Calculated properties

According to revPBE, CaTe$_{2}$O$_{5}$ in P2$_{1}$/c (remark: of the electrons alone, at long wavelengths) has a refractive index of 1.84 and a birefringence of 0.197.
At the DFT (r2SCAN) level, gurimite (Ba$_{3}$V$_{2}$O$_{8}$) (remark: the highest of several in any direction) shows a LO phonon at Γ of 936 cm⁻¹.
As measured, LaSi (Pnma) has a volume of 25.16 Å³/atom (diffraction). According to r2SCAN+D3, FeB-type LaSi has a volume of 25 Å³ per atom.
Measurements on Ga2SnGeS6 (Fdd2) find a volume of 23.79 Å³/atom (298 K, diffraction). According to r2SCAN+rVV10, Ga$_{2}$SnGeS$_{6}$ in Fdd2 has a volume of 24 Å³ per atom.
At the vdW-DF3-opt2 level, YAlO3 in Pnma shows an isotropic shear modulus of 118 GPa, an isotropic Young's modulus of 297 GPa, an isotropic Poisson's ratio of 0.254, an elastic constant C11 of 304 GPa, an elastic constant C12 of 129 GPa and an elastic constant C13 of 135 GPa.
In experiments on CuWO4 (P-1), the volume is 11.10 Å³/atom (diffraction). According to rVV10, triclinic CuWO$_{4}$ in P$\bar{1}$ has a volume of 12 Å³ per atom.
In the lab, FeB (Pnma) shows a bulk modulus of 248 GPa (powder, X-ray diffraction in a diamond anvil cell to 24 GPa). At the HSE06+D3 level, beta-FeB shows a bulk modulus of 174 GPa.
Measurements on Na2W2O7 (Cmce) find a = 7.216, b = 11.899, c = 14.716 Å (diffraction, on the paper's own axes). According to PBE0, the sodium tungsten oxide Na$_{2}$W$_{2}$O$_{7}$ in Cmce has a lattice constant a of 7.212 Å, a lattice constant b of 11.987 Å and a lattice constant c of 14.897 Å.
In experiments on Mg3Al2Si3O12 (Ia-3d), the shear modulus is 92 GPa (295 K, Voigt-Reuss-Hill average of measured elastic constants), the Poisson's ratio is 0.28 (pyrope garnet), the C11 is 296.2 GPa (pyrope, garnet, single crystal, 298 K) and the C12 is 111 GPa (pyrope, single crystal, 298 K, adiabatic). According to r2SCAN+D4, Mg$_{3}$Al$_{2}$Si$_{3}$O$_{12}$ garnet has an isotropic shear modulus of 95.8 GPa, an isotropic Young's modulus of 244 GPa, an isotropic Poisson's ratio of 0.272, an elastic constant C11 of 307 GPa, an elastic constant C12 of 114 GPa and an elastic constant C13 of 114 GPa.
In the lab, BeAl2O4 (Pnma) shows a static permittivity of 8.93 (chrysoberyl). According to DFT-PBEsol, the beryllium aluminum oxide BeAl$_{2}$O$_{4}$ in Pnma has a static dielectric constant of 9.
At the revTPSS level, CeCu2Si2 in #139 shows a formation energy of -0.6 eV per atom.
Experimentally, LuPd3 (Pm-3m) has a volume of 16.43 Å³/atom (diffraction). At the r2SCAN+D4 level, LuPd3 in Pm-3m shows a volume of 16 Å³ per atom.